DFT results

1. Hf2NbSb (hafnium niobium antimonide) in P4/mmm: PET-OMat-S (machine-learned potential) volume 20.9 A^3/atom
2. Nb-Ta-Mo compound Nb2TaMo6 in C2/m, uniaxial [100] strain of -3%: r2SCAN volume 16.2 A^3/atom
3. PdPt2Si4 (palladium platinum silicide) in R-3m: PBEsol volume 15.8 A^3/atom
4. Ni-Ag-Cu compound Ni3AgCu2 in P3m1: r2SCAN volume 12.1 A^3/atom
5. AlLaAs2O6 in R-3: r2SCAN volume 12.6 A^3/atom
6. Ba2PbZr3O9 (barium lead zirconium oxide) in C2, (100) in-plane biaxial strain of +1.2%: r2SCAN volume 15.1 A^3/atom
7. Ni2In-type CaH2, input structure in space group P63/mmc: r2SCAN volume 11.1 A^3/atom [measured: CaH2 (Pnma): volume = 11.98 Å³/atom (diffraction)]
8. Pt-Cu-Sn compound Pt3CuSn6 in R-3m: PET-OMat-S (machine-learned potential) volume 22.1 A^3/atom
9. Li2CdGeS4 in I-42m: r2SCAN volume 21.1 A^3/atom [measured: Li2CdGeS4 (Pmn21): volume = 21.10 Å³/atom (296 K, diffraction)]
10. Rb2KNb3O9 (rubidium potassium niobium oxide) in P3m1, under 3 GPa: PBEsol volume 12.9 A^3/atom
11. CoAu5 in P4/mmm: OFR2 volume 16.2 A^3/atom
12. ordered Cd0.6Zn0.4Te in Cm, (100) in-plane biaxial strain of +0.8%: bond-order (force field) volume 31.5 A^3/atom